{"formula": "TiSi", "sg": "Cmcm, #63", "case": "neutral Si vacancy (VSi), calculated in a cell of 24 atoms", "xc": "BEEF-vdW", "average DOS within approximately ±0.4 eV of the Fermi level [states/eV per atom]": 0.622}
{"formula": "CoPdNi₄", "sg": "C2/m, #12", "xc": "PBEsol", "average DOS within approximately ±0.4 eV of the Fermi level [states/eV per atom]": 1.361, "electron spin polarization in an energy window around EF [%]": -67.16, "largest single-site spin moment (m_max) [μ_B]": 1.832}
{"formula": "MnCoNiSe₃", "case": "2D sheet", "xc": "r²SCAN+rVV10", "remark": "doubtful", "average DOS within approximately ±0.4 eV of the Fermi level [states/eV per atom]": 0.577, "electron spin polarization in an energy window around EF [%]": 32.36, "largest single-site spin moment (m_max) [μ_B]": 3.837}
{"formula": "Nb₃WSeTe₇", "sg": "Cm, #8", "case": "Sb at the Se position (SbSe), 1 in every 4 substituted", "xc": "HSE06", "remark": "doubtful: the cells may differ in a second way, such as a distortion that only some of them made, so their differences needn't come from the stated change", "average DOS within approximately ±0.4 eV of the Fermi level [states/eV per atom]": 0.499}
{"formula": "Au₅Cu₃Sn₈", "sg": "P3m1, #156", "case": "neutral interstitial Au (Auᵢ), calculated in a cell of 48 atoms", "xc": "r2SCAN", "average DOS within approximately ±0.4 eV of the Fermi level [states/eV per atom]": 0.323}
{"formula": "Rh2CoAl4", "sg": "P4/mmm", "case": "neutral Rh-on-Co antisite, 28-atom cell", "xc": "r2SCAN", "average DOS within approximately ±0.4 eV of the Fermi level [states/eV per atom]": 0.407}
{"formula": "TaNb6In", "sg": "Pm-3", "case": "neutral N interstitial, 32-atom cell", "xc": "PBEsol", "average DOS within approximately ±0.4 eV of the Fermi level [states/eV per atom]": 0.868}
{"formula": "NbRh₅Si", "sg": "P4/mmm, #123", "case": "neutral antisite Rh on the Si sublattice (RhSi), calculated in a cell of 28 atoms", "xc": "HSE06", "average DOS within approximately ±0.4 eV of the Fermi level [states/eV per atom]": 0.622}
{"formula": "Y₂NiGe₃", "sg": "P6/mmm, #191", "case": "Fe at the Ni position (FeNi), 1 in every 4 substituted", "xc": "LDA", "average DOS within approximately ±0.4 eV of the Fermi level [states/eV per atom]": 0.487, "electron spin polarization in an energy window around EF [%]": -13.54, "largest single-site spin moment (m_max) [μ_B]": 1.131}
{"formula": "PdTe2", "sg": "P-3m1", "case": "Al substituting for Pd, 1 in 9", "xc": "HSE03", "average DOS within approximately ±0.4 eV of the Fermi level [states/eV per atom]": 0.375}
{"formula": "Cr₂Ru", "sg": "Fd-3m, #227", "case": "neutral antisite Cr on the Ru sublattice (CrRu), calculated in a cell of 24 atoms", "xc": "HSE06", "average DOS within approximately ±0.4 eV of the Fermi level [states/eV per atom]": 0.721}
{"formula": "TiSnS₂Se₂", "sg": "C2/m, #12", "xc": "r²SCAN+D3(BJ)", "average DOS within approximately ±0.4 eV of the Fermi level [states/eV per atom]": 0.250}
{"formula": "Ba2Au", "sg": "P-3m1", "case": "Ag substituting for Au, 1 in 9", "xc": "r2SCAN", "average DOS within approximately ±0.4 eV of the Fermi level [states/eV per atom]": 0.840}
{"formula": "Y₆Ag₄AlGa", "sg": "C2/m, #12", "xc": "vdW-DF3-opt2", "average DOS within approximately ±0.4 eV of the Fermi level [states/eV per atom]": 0.882}
{"formula": "TaMoRuCo₄Rh", "sg": "Amm2, #38", "xc": "r2SCAN", "average DOS within approximately ±0.4 eV of the Fermi level [states/eV per atom]": 0.797, "mixing enthalpy with respect to Amm2 TaMoRuCo₅ and Amm2 TaMoRuRh₅ [meV atom⁻¹]": 1.610}
{"formula": "Sr₅Ag₃", "sg": "Fmmm, #69", "case": "Ba at the Sr position (BaSr) (4-fold site), 1 in every 20 substituted", "xc": "mBEEF", "average DOS within approximately ±0.4 eV of the Fermi level [states/eV per atom]": 0.699}
{"formula": "V2Pd", "sg": "P4/nmm", "xc": "r²SCAN+rVV10", "average DOS within approximately ±0.4 eV of the Fermi level [states/eV per atom]": 0.896}
{"formula": "Sc₂Ir", "sg": "Fd-3m, #227", "xc": "HSE06", "average DOS within approximately ±0.4 eV of the Fermi level [states/eV per atom]": 0.653}
{"formula": "CrFe₂Al", "sg": "P4/mmm, #123", "case": "W at the Cr position (WCr), 1 in every 8 substituted", "xc": "PBEsol", "average DOS within approximately ±0.4 eV of the Fermi level [states/eV per atom]": 1.013, "largest single-site spin moment (m_max) [μ_B]": 0.000}
{"formula": "Mg₃Zn₂", "sg": "C2/m, #12", "case": "Cd at the Zn position (CdZn), 1 in every 12 substituted", "xc": "HSE06", "average DOS within approximately ±0.4 eV of the Fermi level [states/eV per atom]": 0.267}
{"formula": "Mg₂Ni₃In", "sg": "P6₃/mmc, #194", "xc": "LDA", "average DOS within approximately ±0.4 eV of the Fermi level [states/eV per atom]": 0.678}
{"formula": "Sc₂ZrAl₆", "sg": "P6/mmm, #191", "xc": "LDA", "average DOS within approximately ±0.4 eV of the Fermi level [states/eV per atom]": 0.385}
{"formula": "YB₂C", "sg": "Pbam, #55", "xc": "PBEsol", "average DOS within approximately ±0.4 eV of the Fermi level [states/eV per atom]": 0.205}
{"formula": "PtNi₃Ge₂Si₂", "sg": "P4mm, #99", "xc": "r2SCAN", "average DOS within approximately ±0.4 eV of the Fermi level [states/eV per atom]": 0.293}
{"formula": "BaMn2Bi2", "sg": "I4/mmm", "xc": "r2SCAN", "remark": "not the ground state", "average DOS within approximately ±0.4 eV of the Fermi level [states/eV per atom]": 0.540, "electron spin polarization in an energy window around EF [%]": -44.88, "largest single-site spin moment (m_max) [μ_B]": 4.516, "observed": "ordered moment = 3.83 μB (ThCr2Si2-type, single crystal, for Mn, 4 K, single-crystal neutron diffraction)"}
{"formula": "Mg₄Zr₅", "sg": "I4/mmm, #139", "xc": "r2SCAN", "average DOS within approximately ±0.4 eV of the Fermi level [states/eV per atom]": 0.975}
{"formula": "Zr₂Zn₃In₃", "sg": "Pmmm, #47", "xc": "HSE06", "average DOS within approximately ±0.4 eV of the Fermi level [states/eV per atom]": 0.241}
{"formula": "Mn₃Co₄Pt", "sg": "P-4m2, #115", "xc": "N12", "remark": "doubtful", "average DOS within approximately ±0.4 eV of the Fermi level [states/eV per atom]": 1.325, "electron spin polarization in an energy window around EF [%]": -26.69, "largest single-site spin moment (m_max) [μ_B]": 2.736}
{"formula": "YTi₂Co₃", "sg": "P4/mmm, #123", "xc": "r2SCAN", "average DOS within approximately ±0.4 eV of the Fermi level [states/eV per atom]": 0.748}
{"formula": "Pt₂Se₃Te", "sg": "P3m1, #156", "case": "neutral antisite Se on the Pt sublattice (SePt) (site 3 of 4), calculated in a cell of 36 atoms", "xc": "OFR2", "average DOS within approximately ±0.4 eV of the Fermi level [states/eV per atom]": 0.296}
{"formula": "SrZn₄Si₃", "sg": "P4/mmm, #123", "xc": "HSE06", "average DOS within approximately ±0.4 eV of the Fermi level [states/eV per atom]": 0.171}
{"formula": "Pd₅AuCu₂", "sg": "I4/mmm, #139", "case": "Cd at the Cu position (CdCu), doped with 25% cadmium", "xc": "LDA", "average DOS within approximately ±0.4 eV of the Fermi level [states/eV per atom]": 0.859}